Q: What does PBEsol give for PdPtSrZn in R3m, no. 160?
A: The density of states within about 0.2 eV of the Fermi level is 0.319 states/eV per atom and the mean Fermi velocity is 6.833 10⁵ m/s.

Task: estimate the PBEsol result for Ir$_{2}$ZnZr in P4/mmm, no. 123.
Answer: formation energy -0.65 eV/atom

Task: estimate the r²SCAN result for Ag$_{4}$CaSb$_{2}$ in R$\bar{3}$m, no. 166 (remark: without LO-TO splitting).
Answer: highest zone-center phonon frequency 162 cm-1

Q: What does HSE06 give for CsSiS3 in P-1 (+1.5% uniaxial strain along [100], other dimensions held)?
A: The theoretical smallest direct gap is 3.556 eV.

Task: estimate the r²SCAN result for Cu3Sn in I4/mmm.
Answer: volume 14.0 Å³/atom
In experiments on Cu3Sn (Cmcm), the volume is 14.29 Å³/atom (293 K, diffraction).

Q: What does B1WC give for Br$_{5}$Cd$_{2}$ClSr in Cm, no. 8?
A: The theoretical smallest direct gap is 4.264 eV.

Q: What does r²SCAN+SOC give for CaIr$_{2}$Ti$_{2}$ in I4/mmm, no. 139 (at 2.5 GPa)?
A: The volume is 19.0 Å³/atom.

Task: estimate the PET-MAD-S 1.6 (machine-learned potential) result for HgGeF6 in R-3.
Answer: volume 13.4 Å³/atom

Q: What does PBEsol give for Cu$_{2}$GaPd in P4/mmm, no. 123?
A: The density of states within about 0.2 eV of the Fermi level is 0.438 states/eV per atom, the mean Fermi velocity is 6.263 10⁵ m/s, the shear modulus (Hill average) is 52.02 GPa, the Young's modulus (Hill average) is 141.3 GPa, the elastic constant C11 is 206.9 GPa and the elastic constant C12 is 156.7 GPa.

Q: What does AM05 give for In$_{2}$NSc$_{4}$ in I4/mmm, no. 139?
A: The density of states within about 0.2 eV of the Fermi level is 0.726 states/eV per atom.

Task: estimate the PET-OMat-S+D3(BJ) (machine-learned potential) result for ordered Ca$_{0.25}$Sr$_{0.75}$S in Cmmm, no. 65.
Answer: formation energy -2.31 eV/atom

Task: estimate the WC result for Au$_{2}$K$_{6}$SSe$_{3}$ in R3, no. 146 (remark: doubtful: it includes the strain energy of another functional's geometry).
Answer: formation energy -0.95 eV/atom

Task: estimate the r²SCAN result for CsLaO2 in R3m.
Answer: formation energy -2.83 eV/atom

Q: What does PBEsol give for CuP$_{3}$Si$_{2}$ in Imm2, no. 44?
A: The volume is 17.7 Å³/atom.

Task: estimate the vdW-DF2 result for HgZn3SSe3 in P3m1.
Answer: theoretical band gap 0.18 eV

Task: estimate the PET-OMat-S (machine-learned potential) result for CsCl-type GaRh.
Answer: volume 14.0 Å³/atom
In the lab, GaRh (Pm-3m) shows a volume of 13.55 Å³/atom (diffraction).

Q: What does r²SCAN give for YScInN3 in P3m1 (-0.75% biaxial strain in the (10-10) plane)?
A: The lowest optical phonon at the zone centre (negative if imaginary) is 108.0 cm⁻¹, the mean lattice thermal conductivity at 300 K is 11.06 W/(m K), the lattice thermal conductivity across the c axis at 300 K is 12.22 W/(m K), the lattice thermal conductivity along the c axis at 300 K is 8.732 W/(m K) and the mean lattice thermal conductivity at 300 K with a single isotope of each element is 11.07 W/(m K).

Task: estimate the PBEsol result for trigonal LiNbO$_{3}$ (-0.5% biaxial strain in the (11-20) plane).
Answer: energy relative to the unstrained cell 0.404 meV/atom and mean in-plane stress, positive in tension -1.248 GPa

Q: What does r²SCAN give for Ca$_{2}$CrO$_{4}$ in I4/mmm, no. 139 (remark: without LO-TO splitting)?
A: The highest zone-center phonon frequency is 664 cm-1.

Task: estimate the r²SCAN result for MgSSeZn in R3m, no. 160 (+3% biaxial strain in the (10-10) plane, other dimensions held).
Answer: energy relative to the unstrained cell 17.27 meV/atom and mean in-plane stress, positive in tension 3.803 GPa

Q: What does r²SCAN give for Fe7Ga in I4/mmm (-1.5% biaxial strain in the (110) plane)?
A: The volume is 11.8 Å³/atom.

Q: What does PET-OMat-S (machine-learned potential) give for Au$_{2}$BiIn$_{2}$Sb in P$\bar{4}$m2, no. 115 (+1% biaxial strain in the (001) plane)?
A: The lowest optical phonon at the zone centre (negative if imaginary) is 38.23 cm⁻¹.

Task: estimate the TASK result for Li2SiSe3 in Cc (remark: doubtful).
Answer: hole mass (harmonic mean over directions) 1.873 m_e

Q: What does rSCAN give for N$_{2}$RbTa in R$\bar{3}$m, no. 166?
A: The volume is 14.6 Å³/atom.